First-principles data

HSE03 gives AgGaSe₂ (silver gallium diselenide) (R3̄m) (in the AgAlSe₂ lattice) a computed smallest direct gap of 1.055 eV. When unstrained AgGaSe2 (I-42d) is measured, the band gap is 1.79 eV.
HISS predicts that TlPbCsCl₆ (P312) has a computed smallest direct gap of 3.655 eV.
rVV10 gives Zr₃S₃SeTe₂ (Cm) (-3% equibiaxial strain in (001)) (remark: doubtful: the gap is so narrow that the bands may be crossed or inverted) a computed smallest direct gap of 0.056 eV.
GW (G0W0 from HSE06) predicts that Al3GaO4 (P1) (-1.2% uniaxial strain along [001]) has a computed smallest direct gap of 4.892 eV.
DD-RSH-CAM gives La₄Ba₂SO₇ (R3m) ((0001) in-plane biaxial strain of +4.5%, no out-of-plane cell relaxation) a computed smallest direct gap of 5.479 eV.
HSE06+D3(BJ) gives BiSbAlS₄Cl (Cm) (in the BiSbAlS₄Br lattice) a computed smallest direct gap of 2.336 eV.
DSH gives Li₁₀N₃Br (P6̄m2) a computed smallest direct gap of 3.594 eV.
r2SCAN+D3(BJ) predicts that InSbSeTe₂ (C2/m) ([010] axis strained uniaxially by +3%) (remark: doubtful: the gap is so narrow that the bands may be crossed or inverted) has a computed smallest direct gap of 0.231 eV.
r²SCAN gives Mg2As2S4BrCl (Cm) (on the lattice of Mg2Sb2S4BrCl) a computed smallest direct gap of 1.340 eV.
LDA gives Si₃GeSn₂ (P3m1) ((0001) in-plane biaxial strain of -2.25%, no out-of-plane cell relaxation) (remark: doubtful: the gap is so narrow that the bands may be crossed or inverted) a computed smallest direct gap of 0.073 eV.
HISS gives PtSBr₂ (P2₁/m) (+1% equibiaxial strain in (100)) a computed smallest direct gap of 2.577 eV.
HSE predicts that ordered Mg₀.₇₅Cd₀.₂₅Te₀.₂₅S₀.₇₅ (R3m) ([112̄0] axis strained uniaxially by +1%) has a computed smallest direct gap of 2.542 eV.
BEEF-vdW predicts that SnInF₅ (Immm) ((001) in-plane biaxial strain of +1.5%, no out-of-plane cell relaxation) has a computed smallest direct gap of 2.838 eV.
DD-RSH-CAM predicts that HgCd₂Se₃ (P4̄m2) has a computed smallest direct gap of 1.105 eV.
HSE predicts that BiMgCa₂As (Cmc2₁) has a computed smallest direct gap of 1.488 eV.
r2SCAN+rVV10 predicts that HfCdN₂ (I4₁/amd) (in the MgHfN₂ lattice) has a computed smallest direct gap of 2.386 eV.
HSE predicts that cubic BZO (Pm3̄m) (under +1.5% shear between [110] and [001]) has a computed smallest direct gap of 4.836 eV. In the lab, unstrained BaZrO3 (cubic perovskite, Pm-3m) shows a smallest direct gap of 4.86 eV (UV-visible transmittance).
HSE predicts that Pb2Zn3Se3Te2 (R3m) has a computed smallest direct gap of 1.288 eV.
AM05 gives Cd4Mg3Se2Te5 (R3m) (on the lattice of Hg4Mg3Se2Te5) a computed smallest direct gap of 0.654 eV.
r2SCAN+SOC gives BeHg5Se4Te2 (P3m1) (remark: doubtful: the gap is so narrow that the bands may be crossed or inverted) a computed smallest direct gap of 0.100 eV.
r²SCAN gives wolframite-type magnesium molybdate (4 GPa) a computed smallest direct gap of 2.980 eV. As measured, MgMoO4 (C2/m) at ambient pressure has a band gap of 4.97 eV (single crystal, optical absorption edge).
revPBE0 predicts that CaF2 (Fm-3m) (+3% biaxial strain in the (110) plane) has a computed smallest direct gap of 10.39 eV. Experiment gives unstrained CaF2 (Fm-3m) a smallest direct gap of 12.1 eV (far-UV reflectance).
LDA predicts that CdBa₃O₄ (Cmmm) has a computed smallest direct gap of 1.475 eV.
HSE predicts that MoV₂O₈ (Cmm2) ([001] axis strained uniaxially by +1%) (remark: doubtful: it relaxed to a cell whose proportions differ from the given one's by over 8%) has a computed smallest direct gap of 3.114 eV, an energy relative to the unstrained cell of 0.031 meV/atom and a uniaxial stress, positive in tension of 0.026 GPa.
HSE12s predicts that NbLu₂LiO₆ (R3) has a computed smallest direct gap of 5.822 eV.
HSE predicts that ordered LiIn₀.₅Ga₀.₅Se₂ (I4̄) (4.5 GPa) has a computed smallest direct gap of 3.132 eV.
HSE predicts that CsIn4Br5 (I4/m) (on the lattice of CsIn4I5) has a computed smallest direct gap of 3.165 eV.
evGW@r2SCAN predicts that MgGaAlO4 (R3m) (on the lattice of MgInAlO4) has a computed smallest direct gap of 4.984 eV.
M08-HX gives ScYLa₂O₆ (P1) a computed smallest direct gap of 8.032 eV.
r2SCAN+D3(BJ)-ATM gives Bi₂Sr₃Se₆ (R3̄m) ([11̄00] axis strained uniaxially by -1.5%) a computed smallest direct gap of 1.058 eV.
TASK predicts that Sc2Te3 (R-3) has a computed smallest direct gap of 1.086 eV.
GLLB-SC gives BaSrNI (P6̄m2) a computed smallest direct gap of 3.600 eV.